Computed values

Ca<sub>3</sub>InO (211) (space group Pm-3m, cubic); DFT-r2SCAN; specific surface energy 0.88 J/m²
RbBa<sub>2</sub>SiO<sub>4</sub>F (space group I4/mcm, tetragonal); r2SCAN, of the electrons alone, at long wavelengths; birefringence 0.026; n 1.738
cadmium silicon phosphide (space group I-42d, tetragonal); TASK; calculated E<sub>gap</sub> 2.12 eV; vs experiment: band gap = 2.2 eV
CaZnO<sub>2</sub> (space group P3m1, trigonal); DFT-r2SCAN; mean atomic volume 13.1 Å^3/atom
WReB<sub>4</sub> (space group Pmm2, orthorhombic); DFT-r2SCAN; D<sub>calc</sub> 12.28 g cm⁻³; ΔE vs. competing phases 43 meV per atom; cohesive energy per atom 7.08 eV per atom; total density of states (TDOS) at E<sub>F</sub> 0.28 per eV per atom
ordered PtSe<sub>0.5</sub>S<sub>0.5</sub> (space group P-4m2, tetragonal); Boltzmann equation in r2SCAN; Wigner coherence term as a fraction of the total lattice thermal conductivity at 300 K (r2SCAN, Boltzmann transport) 0.05 %; lattice thermal conductivity anisotropy ratio κ<sub>max</sub>/κ<sub>min</sub> at 300 K (BTE, r2SCAN) 1.18; lattice thermal conductivity along the least conductive direction at 300 K (BTE, r2SCAN) 43.84 W/mK; average frequency-normalised phonon linewidth at 300 K (Boltzmann transport, r2SCAN) 0.31 %; average lattice thermal conductivity at 300 K (r2SCAN) 49.0 W/mK
CrMn<sub>4</sub>Cu<sub>2</sub>Al<sub>5</sub>Si<sub>6</sub> (space group P4mm, tetragonal), gap: HSE06, wavelength: 365, period: 100, width: 27, height: 150; Meep, on r2SCAN; extinction ratio of the wire grid at 365 nm 49.5 dB; WGP transmittance at 365 nm 66 %
Sc<sub>3</sub>ZnC (space group Pm-3m, cubic); DFT-r2SCAN; ΔE<sub>f</sub> -0.51 eV per atom
Mg<sub>2</sub>NiBeGe<sub>2</sub> (space group P-4m2, tetragonal); DFT-r2SCAN; ΔE<sub>f</sub> -0.24 eV per atom
ZrCuBi (112) (space group P4/nmm, tetragonal); r2SCAN+rVV10; specific surface energy 0.49 J/m²
B3 beryllium selenide; r2SCAN+rVV10; K<sub>0</sub> 81 GPa; vs experiment: bulk modulus = 92.2 GPa (zinc blende (B3), powder, 300 K)
Tl<sub>3</sub>InSb<sub>2</sub>Te<sub>2</sub>Se<sub>4</sub> (space group P2/m, monoclinic); r2SCAN, of the electrons alone, at long wavelengths; birefringence 0.375; n 3.940